Calculated properties

According to r²SCAN+rVV10, the (110) TaIr$_{5}$Al$_{4}$ surface (P4/mmm) has a work function φ of 5.09 eV. According to HSE06, Sr$_{6}$CaZr(BO$_{3}$)$_{6}$ (R-3) has a calculated bandgap energy of 6.08 eV. At the RPBE level, the (100) surface of As2P2S7 (P21/c) shows a RPBE-calculated hydrogen adsorption energy ΔE_H* of 0.98 eV. At the G0W0@r²SCAN (with r²SCAN's spin-orbit coupling added) level, MgCd$_{2}$Te$_{3}$ (Cc) shows a calculated offset of the smallest direct gap above the band gap in G0W0 with SOC of 0.00 eV. According to r²SCAN+rVV10, without spin-orbit coupling, averaged at 300 K, over all directions, YCuTe2 (P2/m) has an average hole effective mass of 0.43 mₑ. According to r²SCAN+rVV10, CaTe$_{2}$O$_{5}$ (P2$_{1}$/c) has a magnetic moment of 0.00 μB/atom. At the r2SCAN level, the (20-1) surface of TlGa7Al24N32 (Cm) (remark: may be polar) shows an E$_{surf}$ of 2.69 J m⁻². According to r2SCAN, Tb$_{3}$Cu$_{4}$Ge$_{4}$ (Immm) has a V/N of 17.5 Å³ per atom. As measured, it has a volume of 17.64 Å³/atom (diffraction). At the HSE06 level, Bi$_{3}$InSe$_{6}$ (R3m) shows a calculated bandgap energy of 0.79 eV. When Bi1.5In0.5Se3 (alloy, R-3m) is measured, the band gap is 0.6 eV (film, optical). At the r2SCAN level, SmNbSi (P4/nmm) shows a mass density of 6.92 g/cm³, a decomposition energy (negative if stable) of -30 meV per atom and a N(E$_{F}$) of 0.36 per eV per atom. At the r2SCAN level, the point defect Cu$_{\mathrm{i}}$ in monoclinic Lu$_{4}$Al$_{2}$O$_{9}$ shows an E$_{b}$ of one added Cu atom of -3.15 eV, a volume change on inserting one Cu atom of 7.8 Å^3 and a change in total magnetic moment of the cell on adding one Cu atom of 1 μ_B. At the r2SCAN level, Cu3Au4Ga (Pmma) shows a V/N of 14.9 Å³ per atom. According to r2SCAN, Cd at infinite dilution in CdNb$_{15}$N$_{16}$ (Fmm2) has an impurity solution enthalpy of 3.11 eV, a dissolution energy per dopant atom at saturation of 3.11 eV, a volume change per dopant atom of 3.9 Å^3 and a dopant–vacancy binding energy of 0.47 eV. According to r²SCAN+D4, AgC6O2N2H5S (P21/c) has a bulk modulus B of 22 GPa. According to r2SCAN, the (001) TiTcGa surface (I4mm) (remark: may be polar) has an E$_{surf}$ of 2.09 J m⁻². At the r²SCAN+rVV10 level, Ca3PtSn3 (C2/m) shows an elongation of the Wulff shape of 1.11, an equilibrium morphology flatness of 1.214, a percentage area of the main crystallographic form in the equilibrium habit of 31 %, an area-averaged γ of the equilibrium crystal shape (ECS) of 0.85 J m⁻², a formation energy of a 5-nanometer particle of -0.681 eV/atom and a Wadell sphericity of the Wulff polyhedron of 0.91. According to r2SCAN, Sc$_{3}$Mg$_{3}$In$_{2}$ (P4/mmm) has a mass density of 4.06 g/cm³, a decomposition energy (negative if stable) of 43 meV per atom, an atomization energy per atom of 3.04 eV/atom and a N(E$_{F}$) of 0.57 per eV per atom. At the r²SCAN+rVV10 level, Cu$_{2}$ZnGeTeSe$_{3}$ (Cm) shows a bulk modulus B of 67 GPa. At the r2SCAN level, the (10-11) CaSc$_{17}$B$_{36}$ surface (R-3m) shows an E$_{surf}$ of 2.70 J m⁻². At the r2SCAN level, Y$_{11}$CrF$_{36}$ (P1) (remark: the magnetic order is undecided) shows a magnetic moment of 0.06 μB/atom. At the r2SCAN level, SrBiSbO$_{6}$ (P312) shows a calculated bandgap energy of 2.28 eV. According to LDA, Sc$_{15}$In$_{16}$VS$_{48}$ (P1) (remark: the magnetic order is undecided) has a largest atom-resolved magnetic moment of 1.51 μ_B, a J$_{s}$ of 0.01 T and a min(E$_{non}$-FM) − E$_{FM}$ of 0.0 meV per magnetic atom. According to r2SCAN, DySiO (R-3m) has a mass density of 6.67 g/cm³ and a decomposition energy (negative if stable) of -8 meV per atom. According to r²SCAN+rVV10, CaPdF$_{6}$ (R-3) has a bulk modulus B of 32 GPa. At the r2SCAN level, La$_{2}$Bi$_{2}$Ti$_{3}$O$_{12}$ (Aea2) shows an E$_{f}$ of -3.00 eV/atom. According to r2SCAN, the (-111) Cu$_{8}$HfSn$_{3}$S$_{12}$ surface (P1) (remark: may be polar) has an E$_{surf}$ of 0.39 J m⁻². According to r2SCAN, Sc$_{3}$Ni$_{3}$Al (Cmcm) has a bulk modulus B of 112 GPa. At the r2SCAN level, YFeAl$_{5}$ (P4/mmm) shows a largest atom-resolved magnetic moment of 1.73 μ_B, a J$_{s}$ of 0.00 T and an absolute spin polarisation at the Fermi level of 0.00 %. According to LDA, B3 AlSb has a calculated min. direct gap of 1.54 eV and a calculated band gap with SOC of 0.89 eV. In the lab, AlSb (F-43m) shows a smallest direct gap of 2.39 eV (extrapolated to 0 K) and a band gap of 1.63 eV (300 K). According to r²SCAN+rVV10, Y$_{2}$TiN (Immm) has a V/N of 20.9 Å³ per atom. According to HSE06, Mg$_{2}$TeO$_{5}$ (Cmcm) has a V/N of 12.1 Å³ per atom. At the r2SCAN level, ScSbO$_{4}$ (Cmmm) shows an ε$_{∞}$ (r2SCAN) of 4.13.